Computed values

Ti3Si5 [P-62m], same cell size and shape as Sc3Si5 by MS0 -> density of electronic states g(E) within roughly 0.2 eV on either side of the Fermi level 0.733 states/eV per atom
IrBa2O4 [I4/mmm], biaxially strained by -1% in the (110) plane by PBEsol -> density of electronic states g(E) within roughly 0.2 eV on either side of the Fermi level 0.506 states/eV per atom, strain energy per atom 2.081 meV atom⁻¹, mean in-plane stress σ_∥ (positive = tensile) -2.310 GPa
VZrTaN3 [P-6] by r²SCAN -> density of electronic states g(E) within roughly 0.2 eV on either side of the Fermi level 0.355 states/eV per atom, Drude plasma energy ħω_p averaged over directions 3.194 eV, basal-plane Drude plasma energy ħω_p 2.922 eV, c-axis Drude plasma frequency 3.678 eV, orientation-averaged ρλ product 19.56 10⁻¹⁶ Ω m², ρλ perpendicular to the c-axis 25.17 10⁻¹⁶ Ω m²
TaReMoP3 [Cm] by PBEsol -> density of electronic states g(E) within roughly 0.2 eV on either side of the Fermi level 0.407 states/eV per atom, G_VRH 134.4 GPa, Young's modulus (Voigt–Reuss–Hill average) 339.8 GPa, Drude plasma energy ħω_p averaged over directions 4.385 eV, orientation-averaged ρλ product 13.53 10⁻¹⁶ Ω m², polycrystalline Poisson's ratio ν (Hill average) 0.264
A15 SnV3, biaxially strained by +0.5% in the (001) plane by r2SCAN+SOC -> density of electronic states g(E) within roughly 0.2 eV on either side of the Fermi level 1.400 states/eV per atom, strain energy per atom 0.642 meV atom⁻¹, mean in-plane stress σ_∥ (positive = tensile) 1.280 GPa
Zr3S3Se2Te [P3m1] by rVV10 -> density of electronic states g(E) within roughly 0.2 eV on either side of the Fermi level 0.224 states/eV per atom
L12 Rh3Zr by r2SCAN-L -> density of electronic states g(E) within roughly 0.2 eV on either side of the Fermi level 0.891 states/eV per atom, mean Fermi speed 4.331 10⁵ m/s
Sr2PdGa3 [P-6m2] by r²SCAN -> density of electronic states g(E) within roughly 0.2 eV on either side of the Fermi level 0.613 states/eV per atom, Drude plasma energy ħω_p averaged over directions 4.597 eV, basal-plane Drude plasma energy ħω_p 5.301 eV, c-axis Drude plasma frequency 2.680 eV, orientation-averaged ρλ product 14.52 10⁻¹⁶ Ω m², ρλ perpendicular to the c-axis 11.70 10⁻¹⁶ Ω m²
Zn2Al4Ca3 [P-62m], same cell size and shape as Ca3Al4Sn2 by HISS (remark: doubtful) -> density of electronic states g(E) within roughly 0.2 eV on either side of the Fermi level 0.345 states/eV per atom
molybdenum diboride (MoB2) [Pmmn] by r²SCAN -> density of electronic states g(E) within roughly 0.2 eV on either side of the Fermi level 0.188 states/eV per atom, G_VRH 221.1 GPa, Young's modulus (Voigt–Reuss–Hill average) 530.3 GPa, polycrystalline Poisson's ratio ν (Hill average) 0.199, speed of sound (longitudinal, polycrystalline) 9.288 km/s, polycrystalline transverse sound velocity 5.694 km/s; vs experiment: MoB2 (phase not stated): Young's modulus 569 GPa
iron monoaluminide (FeAl) [Imma], under an applied pressure of 2 GPa by HSE06 (remark: doubtful: it relaxed to a cell whose proportions differ from the given one's by over 8%) -> density of electronic states g(E) within roughly 0.2 eV on either side of the Fermi level 0.296 states/eV per atom, degree of spin polarisation around E_F -46.06 %, largest on-site spin moment 2.825 μB; vs experiment: FeAl (Pm-3m) at ambient pressure: ordered moment 0 μB (for Fe)
LaNiAl4Ge2 [R-3m], +1% biaxial strain in the (0001) plane by vdW-DF-C09 -> density of electronic states g(E) within roughly 0.2 eV on either side of the Fermi level 0.241 states/eV per atom